Computed values

ordered TaW0.5Mo0.5 (F-43m) by DFT (PBEsol) -> calculated band gap 0.00 eV
Hf2TaZr (Fm-3m) by HSE06 hybrid DFT -> calculated band gap 0.00 eV
ordered Sn0.25Ge0.625Si0.125 (P3m1), +3% uniaxial strain along [0001], other dimensions held by DFT (PBEsol) -> calculated band gap 0.00 eV
ReK2RbO4 (I-4) by evGW@r2SCAN -> calculated band gap 5.63 eV
AuSrBaAs (F-43m) by LMBJ -> calculated band gap 0.92 eV
AlCuAu2 (P4/mmm) by HSEsol -> calculated band gap 0.00 eV
PbSrSe2 (C2/m), on the lattice of SrSnSe2 by vdW-DF-C09 -> calculated band gap 0.85 eV
SrCuSeF (P4/nmm) by revTPSS -> calculated band gap 1.32 eV [expt.: SrCuSeF (P4/nmm): optical gap = 2.8 eV (at an unstated temperature, by optical transmission, on a film)]
Cu2AgBa2 (R-3m) by HSE06 hybrid DFT -> calculated band gap 0.00 eV
AlNaFr2F6 (Fm-3m) by r2SCAN+D4+SOC -> calculated band gap 6.85 eV
ordered In0.125Al0.875N (P3m1), on the lattice of GaAl7N8 by r2SCAN meta-GGA -> calculated band gap 1.95 eV
ordered Mg0.5Hg0.5Se0.75Te0.25 (R3m), +1% biaxial strain in the (11-20) plane by r2SCANh -> calculated band gap 0.81 eV
NbTi3Ge2 (I4mm) by HSE06 hybrid DFT -> calculated band gap 0.00 eV
PtCa4 (Pm-3m) by HSE06 hybrid DFT -> calculated band gap 0.00 eV
HfZr2S6 (C2/m) by r2SCAN+D3(BJ)-ATM -> calculated band gap 1.26 eV
IrRbS2 (R-3m) by DD-RSH-CAM -> calculated band gap 2.69 eV
YScIn2N4 (C2/m) by HSE06 hybrid DFT -> calculated band gap 2.97 eV
AgAuCu3 (C2/c) by BEEF-vdW -> calculated band gap 0.00 eV
ZnHf2N (R-3m) by HSE12s -> calculated band gap 0.00 eV
LaTeCl (P6_3mc) by PBE0@PBE -> calculated band gap 4.11 eV
AlCuSTe (Cc), +3% biaxial strain in the (001) plane, other dimensions held by GW (G₀W₀@r2SCAN) -> calculated band gap 1.88 eV
TiYB4 (Pmma), 2 + 2 superlattice by HSEsol -> calculated band gap 0.00 eV
infinite-layer CuCaO2, +2% uniaxial strain along [100] by HSE06 hybrid DFT -> calculated band gap 0.00 eV [expt.: unstrained CuCaO2 (P4/mmm): band gap = 1.5 eV]
CaMnSn (P4/nmm), on the lattice of CaRhSn by DFT (PBEsol) -> calculated band gap 0.00 eV